Computed values

compound; symmetry; case; functional; remark; result; lab value
MgGeN2; P3m1; -; PW91+SOC; doubtful: the gap is so narrow that the bands may be inverted; hole effective mass m_h* harmonically averaged over directions 0.583 m0; -
3R-MoS2; R3m; +1.5% biaxial strain in the (0001) plane, other dimensions held; LDA; -; "strain-induced change in total energy 7.143 meV per atom; mean in-plane stress σ_∥ (positive = tensile) 4.394 GPa"; -
Ge₂SSe; Pm; +3% biaxial strain parallel to (001), zero out-of-plane strain; HSE06@PBE; -; calculated energy gap 1.72 eV; unstrained Ge2SSe (alloy, Pnma): band gap = 1.28 eV (optical absorption)
TaAl; P4/mmm; -1% [001] uniaxial strain; GGA-PBEsol; without LO-TO splitting; ω_max(Γ) 311 cm^-1; -
gamma′-TaCo₃; -; -; GGA-PBEsol; -; "unit-cell parameter a 3.587 angstrom; ρ 12.87 g/cc; average distance from each atom to its closest neighbor 2.537 angstrom"; a = 3.67 Å (diffraction), density = 12.25 g/cm³ (α, Cu3Au type, X-ray density, metastable phase, X-ray diffraction)
RuNiAl2; P4/mmm; -0.5% uniaxial strain along [100]; revPBE; -; "density of states within about 0.2 eV of the Fermi energy 0.346 states/eV per atom; mean carrier speed at the Fermi energy 5.340 10⁵ m/s"; -
MnZnTiO₄; Imma; -; PW91; doubtful: it includes the strain energy of another functional's geometry; ΔH_f -2.16 eV/atom; -
CdI2-type MgBr2; P-3m1; -; PBEsol+D3; -; bulk modulus K 26 GPa; -
BaPbNb₂O₆; Fm3̄m; -; MACE-MPA-0 (machine-learned potential); -; bulk modulus K 167 GPa; -
SnPtSe₄; -; sheet, biaxially strained in plane by +1%; GGA-PBEsol; -; "strain-induced change in total energy 2.110 meV per atom; mean in-plane 2D stress (positive = tensile) 0.844 N/m"; -
tetragonal SrRuO₃; I4/mcm; +2.4% [100] uniaxial strain; SCAN; -; net magnetization 0.02 μ_B/atom; unstrained SrRuO3 (orthorhombic perovskite, Pnma): saturation moment per atom = 0.28 μB
Cd₃HgS₄; P4̄3m; -; GGA-PBEsol; -; average volume per atom 24.9 Å³/atom; -
BiSb; Fm3̄m; -; GGA-PBE; doubtful; density of states within about 0.2 eV of the Fermi energy 0.168 states/eV per atom; -
AgTlI₂; I4/mcm; -1% isotropic strain within the (001) plane; GGA-PBEsol; -; strain along the (001) plane normal 0.950 %; -
Ga3AlO6; R3; +3% biaxial strain in the (0001) plane; LDA; -; m_e* 0.23 m0; -
Zr2WGe6; C222; -; GGA-PBE; -; density of states within about 0.2 eV of the Fermi energy 0.269 states/eV per atom; -
Co7Si4; P-6m2; -; GGA-PBE; -; "ρ 6.994 g/cc; average distance from each atom to its closest neighbor 2.290 angstrom; unit-cell parameter a 3.846 angstrom; c-axis lattice parameter 9.731 angstrom; Co-site bond distance averaged over the first neighbor shell 2.486 angstrom"; -
HfSe₂; P2₁/c; -; r²SCAN; -; calculated energy gap 0.88 eV; HfSe2 (phase not stated): band gap = 1.13 eV (indirect, bulk)
HfTiS₄; Pc; -; PET-MAD-S 1.6 (machine-learned potential); -; average volume per atom 18.5 Å³/atom; -
Ga₂AlN₃; I4̄m2; [100]–[001] shear strain: +3%; CHGNet 0.3.0 (machine-learned potential); -; "strain-induced change in total energy 2.900 meV per atom; τ_shear 2.783 GPa"; -
Al₃GaP₄; P4̄3m; -; GGA-PBE; -; calculated energy gap 1.67 eV; -
In3GaN4; Cm; -; GFN1-xTB (tight binding); -; average volume per atom 16.1 Å³/atom; -
Cd₅S₂Se₂Te; I4̄m2; -; GGA-PBE; -; "ρ 5.142 g/cc; average distance from each atom to its closest neighbor 2.654 angstrom; unit-cell parameter a 4.385 angstrom; c-axis lattice parameter 30.62 angstrom; average of the 4 shortest interatomic distances from the Cd site 2.677 angstrom"; -
Sr₂TiPbO₆; P4/mmm; -; GGA-PBE; -; ΔH_f -2.31 eV/atom; -
Y₂TaNbO₈; P2; at 8 GPa; r²SCAN; -; hole effective mass m_h* harmonically averaged over directions 1.813 m0; -
alpha-PbO2-type SnO₂; -; uniaxial strain ∥ [100]: -2.25%, transverse dimensions constant; r²SCAN; without LO-TO splitting; ω_max(Γ) 769 cm^-1; unstrained SnO2 (rutile, P42/mnm): highest zone-centre phonon = 777 cm⁻¹ (single crystal, B2g mode)
AuBiCl₄; C2/m; -; PBE+D3(BJ); -; ΔH_f -0.65 eV/atom; -
BaMnSb2; I4/mmm; +1.2% biaxial strain in the (100) plane; GGA-PBEsol; -; "largest on-site spin moment 3.640 Bohr magnetons; strain-induced change in total energy 1.867 meV per atom; mean in-plane stress σ_∥ (positive = tensile) 0.907 GPa"; BaMnSb2 (I4/mmm): ordered moment = 3.95 μB (for Mn, at 4 K, by neutron diffraction, on a single crystal)
MnCoB2; Pmn21; -; SevenNet-l3i5 (machine-learned potential); -; bulk modulus K 270 GPa; -
corderoite (Hg3S2Cl2); I213; at 1 GPa; PET-OMAD-S (machine-learned potential); without LO-TO splitting; ω_max(Γ) 319 cm^-1; -
In5Ga3Se8; P3m1; -; HSE06@PBE; -; calculated energy gap 1.02 eV; -
ZrVS₄; P6̄m2; -0.5% isotropic strain within the (0001) plane; LDA; -; net magnetization 0.08 μ_B/atom; -